Al3Ba2Si (No. 187) by PET-OMAD-S (machine-learned potential) => ΔE_f -0.3 eV per atom
Ni4ZrMg (No. 216) by AM05 => electronic density of states near the Fermi level (within about 0.2 eV) 0.598 states/eV per atom
Cd2Sc3InO8 (R-3m) by MACE-MPA-0+D3(BJ) (machine-learned potential) => arithmetic mean of the Voigt and Reuss shear moduli 48.43 GPa, aggregate Young's modulus Y (VRH) 130.3 GPa, maximum zone-centre vibrational frequency of the computational cell 606.8 cm⁻¹, alloy formation enthalpy from the Fd-3m parent compounds CdIn2O4 and CdSc2O4 16.75 meV atom⁻¹, isotropic Poisson ratio (VRH) 0.345, v_L (polycrystal) 6.189 km/s
TiHf2S3 (No. 190) by PET-OMAD-S (machine-learned potential) => arithmetic mean of the Voigt and Reuss shear moduli 102.2 GPa, aggregate Young's modulus Y (VRH) 250.0 GPa, maximum zone-centre vibrational frequency of the computational cell 381.7 cm⁻¹, alloy formation enthalpy from the P-6m2 parent compounds TiS and HfS 21.75 meV atom⁻¹, isotropic Poisson ratio (VRH) 0.223, v_L (polycrystal) 5.748 km/s
BaCaIr2Ge6 (Amm2), at 9 GPa by MACE-MPA-0 (machine-learned potential) (remark: without LO-TO splitting) => ω_max(Γ) 271 cm⁻¹
Ag2Sr2SeTeF2 (No. 99) by PET-MAD-S 1.6 (machine-learned potential) => ΔE_f -2.2 eV per atom
InSbGeTe4 (No. 160), +2% isotropic strain within the (0001) plane by r2SCAN+rVV10 (remark: without LO-TO splitting) => ω_max(Γ) 166 cm⁻¹
stannite ZnCu2SiTe4 (No. 121), -1.5% axial strain in the [110] direction by DFT-PBEsol (remark: without LO-TO splitting) => ω_max(Γ) 348 cm⁻¹
Ca3AlO4F (I4/mcm) by DD-r2SCANH => theoretical bandgap energy 8.2 eV
beta-BeO, +1% axial strain in the [110] direction by MN15 => theoretical bandgap energy 10.6 eV; vs experiment: unstrained BeO (P63mc): band gap 10.6 eV
Pt4V3Ta (No. 139) by HISS => electronic density of states near the Fermi level (within about 0.4 eV) 0.380 states/eV per atom, maximum zone-centre vibrational frequency of the computational cell 271.2 cm⁻¹, alloy formation enthalpy from the P4/mmm parent compounds VPt and TaPt -53.41 meV atom⁻¹
NbTa (No. 227) by DFT (LDA) => bulk modulus B 208 GPa
LaLuCo2Si2 (Imma), -1.2% uniaxial strain along [100] by DFT-PBEsol => atomic volume 18 Å³ per atom
NiSrC (No. 131) by revTPSS => electronic density of states near the Fermi level (within about 0.4 eV) 0.472 states/eV per atom
Rb2VI3F (Immm) by DFT (r2SCAN) => ΔE_f -1.8 eV per atom
SnCdLi2Te4 (No. 121) by DFT (r2SCAN) (remark: without LO-TO splitting) => ω_max(Γ) 325 cm⁻¹
NiPdGe (No. 129), +1% axial strain in the [110] direction by hybrid DFT (HSE06) (remark: without LO-TO splitting) => ω_max(Γ) 299 cm⁻¹
BaMgPd2Zn2 (P-3m1) by r2SCAN+SOC => electronic density of states near the Fermi level (within about 0.2 eV) 0.412 states/eV per atom
zinc-blende CdS by DFT (LDA) => isotropic Poisson ratio (VRH) 0.370, v_L (polycrystal) 4.247 km/s, transverse acoustic velocity v_T in polycrystalline form 1.927 km/s, θ_D from the mean sound velocity 223.0 K; vs experiment: CdS (P63mc): longitudinal speed of sound 4.5 km/s (single crystal, 300 K, piezoelectrically active mode), Debye temperature 215 K (from elastic constants, low-temperature limit, T = 0); CdS (hexagonal, P63mc): Poisson's ratio 0.38 (293 K, polycrystal average from single-crystal data); CdS (wurtzite, P63mc): transverse speed of sound 1.84 km/s
MoZr3N4 (No. 25) by DFT-PBEsol => ΔE_f -1.5 eV per atom
Mo2N (No. 58) by r2SCAN+SOC => atomic volume 12 Å³ per atom; vs experiment: Mo2N (I41/amd): volume 11.76 Å³/atom (diffraction)
rhombohedral ZnIn2S4 (R3m), +0.5% biaxial strain in the (0001) plane by r2SCAN+D3(BJ)-ATM => strain energy per atom 0.462 meV atom⁻¹, average in-plane stress (σ_xx + σ_yy)/2 (tensile > 0) 0.651 GPa
SiSn (Pmma), +3.6% biaxial strain in the (001) plane, other dimensions held by DFT-PBEsol => strain energy per atom 24.93 meV atom⁻¹, average in-plane stress (σ_xx + σ_yy)/2 (tensile > 0) 4.080 GPa
HgTl2SiSe4 (No. 121), under an applied pressure of 1 GPa by DFT (LDA) => atomic volume 24 Å³ per atom
CaCdSe2 (R-3m) by DFT-PBEsol => electron effective mass m* 0.13 m0
Pd2La2O5 (No. 84) by DFT (r2SCAN) => atomic volume 14 Å³ per atom; vs experiment: volume 14.05 Å³/atom (diffraction)
Ti2TaSi2 (P4/mbm) by DFT (LDA) => electronic density of states near the Fermi level (within about 0.2 eV) 0.427 states/eV per atom
CGe2Si5 (No. 121) by AM05 => atomic volume 18 Å³ per atom
Ni2PtRu3 (No. 156) by DFT (r2SCAN) => bulk modulus B 265 GPa
AlNi2Pd (No. 123), -0.5% axial strain in the [001] direction by PBEsol+DMFT => long-time d-shell moment in the paramagnet (maximum over sites) 0.231 μ_B, largest equal-time local magnetic moment of any d shell 1.008 μ_B, mass enhancement m*/m 1.856
B3AlN4 (No. 8) by hybrid DFT (HSE06) => atomic volume 7 Å³ per atom
Co4YMg (No. 216) by DFT-PBEsol => ΔE_f -0.1 eV per atom